At the DFT-r2SCAN level, LiSrP in P-6m2 shows a cell parameter a of 4.283 Å, a lattice parameter c of 4.249 Å, a ρ$_{calc}$ of 3.088 g cm⁻³, an average nearest-neighbor distance of 2.735 Å and a shortest interatomic contact of 2.473 Å.
According to OFR2, CrO$_4$Sc in I4$_1$/amd has a density of states within about 0.4 eV of the Fermi energy of 0.362 states/eV per atom, a spin polarization near the Fermi level of 96.67 % and a maximum site-projected spin moment of 0.912 Bohr magnetons.
According to DFT-PBEsol, AsFe$_2$Ni in I4/mmm has a net magnetization of 1.28 μB/atom.
At the PET-OMat-S (machine-learned potential) level, the neutral V$_\text{Hf}$ defect in HfMoN$_2$ in P$\bar{6}$m2 (32-atom supercell, referenced to the pure elements) shows a defect formation energy of 0.81 eV.
At the DFT-r2SCAN level, the (10$\bar{1}$1) surface plane of Ba$_2$Sr$_7$ in P$\bar{3}$m1 (10.5 Å thick layer) shows a vacuum work function of 2.47 eV.
According to SevenNet-l3i5 (machine-learned potential), Tl3SbAs2Te6 in C2/m has an average volume per atom of 32.7 Å^3/atom.
According to DFT-r2SCAN, GdPd2Ge2 in Fmmm has a net magnetization of 1.44 μB/atom.
At the DFT-r2SCAN level, the Pd$_\text{Co}$ defect (site 2 of 2) in Al$_5$Co$_4$Ti in P4/mmm (substitution level 1/16) shows a cell parameter a of 2.823 Å, an average distance from the dopant site to its 8 nearest neighbors of 2.528 Å and a volumetric strain based on volume per atom of 1.299 %.
According to DFT-r2SCAN, the Sb$_\text{Te}$ defect in Cu$_2$HgSe$_2$SiTe$_2$ in C2 (substitution level 1/8) has a cell parameter a of 12.78 Å, a unit cell dimension b of 5.945 Å, a lattice parameter c of 5.940 Å, an average distance from the dopant site to its 4 nearest neighbors of 2.588 Å and a volumetric strain based on volume per atom of -0.070 %.
At the DFT-r2SCAN level, As$_2$Cd$_3$CsPZn in Fmmm (remark: doubtful: the cell and its end members may not have kept one structure) shows a mixing enthalpy with respect to P4/mmm CsZn$_4$PAs$_2$ and P4/mmm CsCd$_4$PAs$_2$ of 20.80 meV atom⁻¹.
At the vdW-DF-C09 level, Ag$_8$Al$_{15}$Cu$_4$In in R3m shows a density of states within about 0.4 eV of the Fermi energy of 0.342 states/eV per atom.
Experiment gives HfSi (Pnma) a volume of 16.97 Å³/atom (diffraction). At the DFT-PBEsol level, FeB-type HfSi in Pnma shows an average volume per atom of 16.8 Å^3/atom.